Computed values

When Cs2BaSrF6 (Fm-3m) is calculated with WC (remark: doubtful), the hole effective mass mh* harmonically averaged over directions is 1.433 m0.
When Nb8Au (I4/mmm) is calculated with GFN1-xTB (tight binding), the atomic volume is 18.1 Å³ per atom.
When CdBe4S2Se3 (Imm2) (ε_[010] = +3%, uniaxial) is calculated with LDA, the E_strained − E_unstrained is 5.373 meV per atom and the tension-positive uniaxial stress is 3.342 GPa.
When ordered BeTe0.75Se0.25 (Amm2) is calculated with AM05 (remark: without LO-TO splitting), the highest-frequency Γ mode without LO–TO splitting is 528 cm⁻¹.
When Cu2ZnGeS2Se2 (Fmm2) is calculated with HSE, the calculated bandgap energy is 1.15 eV. Experimentally, Cu2ZnGeS2Se2 (alloy, I-4) has a band gap of 1.69 eV (film, external quantum efficiency edge).
When Ba2CdF6 (Immm) is calculated with r²SCAN, the electron effective mass m* is 0.59 m0.
When TaTi2SiC4 (P3m1) is calculated with TM, the atomic volume is 12.6 Å³ per atom.
When AuPt3 (I4/mmm) is calculated with r²SCAN, the basal-plane ρλ is 6.743 10⁻¹⁶ Ω m² and the ρ × λ parallel to the c axis is 7.039 10⁻¹⁶ Ω m².
When Au4Ga3 (I4/mmm) is calculated with GGA-PBEsol, the D(E) averaged from about 0.2 eV below to about 0.2 eV above EF is 0.225 states/eV per atom.
When InCu2Ga3O6 (C2/m) is calculated with GGA-PBEsol, the bulk elastic modulus is 145 GPa.
When Hg2Zn4S3Se3 (P3m1) (ε_[0001] = -1%, uniaxial) is calculated with HSE, the a-axis lattice constant is 4.058 Å, the lattice parameter c is 19.68 Å, the density ρ is 5.891 g/cc, the ⟨dNN⟩ is 2.409 Å, the distance from zinc to the closest atom in its first coordination shell is 2.328 Å and the maximum distance from Zn to its first-shell neighbors is 2.478 Å.
When ordered In0.5Ga0.25Al0.25P (Pmm2) (lattice fixed to that of In2GaAlAs4) is calculated with r²SCAN, the ⟨dNN⟩ is 2.531 Å and the mean bond length between the P site and its 4 nearest neighbours is 2.552 Å.
When cubic BaF2 (Fm-3m) is calculated with GGA-PBEsol, the largest normal-mode wavenumber at the simulation cell's Brillouin-zone center is 242.7 cm⁻¹.
When Ti3AgN2 (P6_3/mmc) is calculated with GGA-PBEsol, the VRH shear modulus G is 78.68 GPa, the aggregate Young's modulus Y (VRH) is 206.3 GPa, the elastic tensor component C11 is 337.4 GPa, the elastic tensor component C12 is 97.37 GPa, the elastic tensor component C13 is 119.2 GPa and the elastic tensor component C33 is 290.9 GPa.
We ran r²SCAN on ordered Mg0.25Zn0.75S0.25Te0.75 (R3m) and found that its hole effective mass mh* harmonically averaged over directions is 0.309 m0.
We ran r²SCAN on Al3P2As (C222) (external pressure of 3 GPa) and found that its a-axis lattice constant is 5.479 Å, its b-axis length is 16.43 Å, its lattice parameter c is 5.479 Å, its density ρ is 2.932 g/cc, its ⟨dNN⟩ is 2.361 Å and its distance from phosphorus to the closest atom in its first coordination shell is 2.349 Å.
When Au3AsSe4 (P-43m) is calculated with r²SCAN (remark: without LO-TO splitting), the highest-frequency Γ mode without LO–TO splitting is 183 cm⁻¹.
When TaCoGe (F-43m) is calculated with r²SCAN, the largest normal-mode wavenumber at the simulation cell's Brillouin-zone center is 322.4 cm⁻¹.
We ran GGA-PBEsol on 3R-AgGaO2 (ε_[11-20] = +1%, uniaxial) and found that its calculated bandgap energy is 0.62 eV. Measurements on unstrained AgGaO2 (3-layer polytype, R-3m) find a band gap of 2.5 eV (powder, diffuse reflectance).
When ZrGeO4 (I4_1/a) (+1.5% (001) biaxial strain) is calculated with r²SCAN, the frequency of the lowest Γ-point optical mode (negative values denote imaginary frequencies) is 170.4 cm⁻¹.
We ran LDA on VRh (Cmmm) (ε_[001] = +0.8%, uniaxial) and found that its atomic volume is 12.9 Å³ per atom. In the lab, unstrained VRh (P4/mmm) shows a volume of 13.58 Å³/atom (diffraction).
We ran PET-OMat-S (machine-learned potential) on BaLi4As2 (R-3m) and found that its E_form is -0.85 eV atom⁻¹.
When BaAu2Zn2 (I4/mmm) is calculated with HSE (remark: without LO-TO splitting), the highest-frequency Γ mode without LO–TO splitting is 139 cm⁻¹.
We ran GGA-PBEsol on MgCd4Te5 (R3m) (+1.5% uniaxial strain along [1-100]) (remark: without LO-TO splitting) and found that its highest-frequency Γ mode without LO–TO splitting is 259 cm⁻¹.
We ran GGA-PBEsol on MgAlGaSnAs4 (I-4) and found that its atomic volume is 25.0 Å³ per atom.
We ran DD-r²SCANH on MgCdSTe (R3m) (-1% biaxial strain in the (0001) plane) and found that its calculated minimum direct energy gap is 1.967 eV.
We ran GGA-PBEsol on GeSi3 (C2/m) and found that its atomic volume is 20.6 Å³ per atom.
When L12 Ni3Al is calculated with MACE-MPA-0 (machine-learned potential), the atomic volume is 11.3 Å³ per atom.
We ran r²SCAN on CuAlSiO4 (Imma) (remark: doubtful) and found that its hole effective mass mh* harmonically averaged over directions is 2.223 m0.
We ran HISS on Sr2Mg3O5 (Immm) (+1.6% axial strain along [001] at fixed cross-section) and found that its calculated bandgap energy is 4.18 eV.
We ran PET-MAD-S 1.6 (machine-learned potential) on YBi3O4Se2 (Amm2) and found that its atomic volume is 18.4 Å³ per atom.
We ran MACE-MPA-0 (machine-learned potential) on ZrTiOSe (P-6m2) and found that its bulk elastic modulus is 158 GPa.